First-principles data

KCu2Se2 [I4/mmm], under 1.5 GPa by RPBE → volume 22.2 Å^3/atom; vs measured: KCu2Se2 (Fmmm) at ambient pressure: volume = 21.91 Å³/atom (diffraction)
Cr6Cu2CN [Fm-3m], biaxially strained by +1.2% in the (111) plane by r2SCAN → volume 10.9 Å^3/atom
TiVN2 [Pmm2], biaxially strained by -1% in the (010) plane by LDA → volume 8.6 Å^3/atom
AgAl [P-6m2], biaxially strained by +2% in the (0001) plane by TPSS → volume 16.8 Å^3/atom; vs measured: unstrained AgAl (R-3m): volume = 17.18 Å³/atom (diffraction)
TiNb3C2N2 [P3m1], +0.5% biaxial strain in the (0001) plane by r2SCAN → volume 11.1 Å^3/atom
Zn3TlPAs2 [P-6m2], +0.5% biaxial strain in the (0001) plane by PBEsol → volume 21.2 Å^3/atom
Ca3NiO4F [I4/mcm] by PBE+U → volume 12.7 Å^3/atom
zincblende SnGe by PBEsol+SOC → volume 28.8 Å^3/atom
CrNbC [P2/m] by LDA → volume 11.4 Å^3/atom
SnMgO2 [P4mm] by rev-vdW-DF2 → volume 17.6 Å^3/atom
L21 MnNi2In by LDA → volume 12.9 Å^3/atom; vs measured: volume = 13.96 Å³/atom (diffraction)
Si5Sn [R32] by PBEsol → volume 17.3 Å^3/atom
AsGa2AlN4 [P-4m2], under 12 GPa by PBEsol → volume 11.4 Å^3/atom
Sn2ZrTiO6 [P4mm], under 2 GPa by PBE → volume 13.8 Å^3/atom
MgSiPAs [R3m] by PET-MAD-S 1.6 (machine-learned potential) → volume 22.6 Å^3/atom
SnGeTi2O8 [Pmmm], -0.8% uniaxial deformation along [001] by PBEsol → volume 10.5 Å^3/atom
HfWSi4 [Amm2] by MACE-MPA-0 (machine-learned potential) → volume 15.0 Å^3/atom
Na3AsTe4 [P-421c] by SevenNet-l3i5 (machine-learned potential) → volume 31.3 Å^3/atom
TiBrCl [P4/nmm] by PBE → volume 22.6 Å^3/atom
TiNb3Al2C2 [P3m1], +1.2% biaxial strain in the (0001) plane by PET-MAD-S 1.6 (machine-learned potential) → volume 14.5 Å^3/atom
Sb4Se3SI4 [Pm], -2% uniaxial deformation along [100] by PBE+D3(BJ) → volume 30.0 Å^3/atom
Ga3PAs2 [Imm2] by r2SCAN → volume 21.9 Å^3/atom
MoRu [P4/mmm] by PET-OMat-S (machine-learned potential) → volume 14.8 Å^3/atom
Al4PSb3 [Pmm2] by PET-MAD-S 1.6 (machine-learned potential) → volume 27.0 Å^3/atom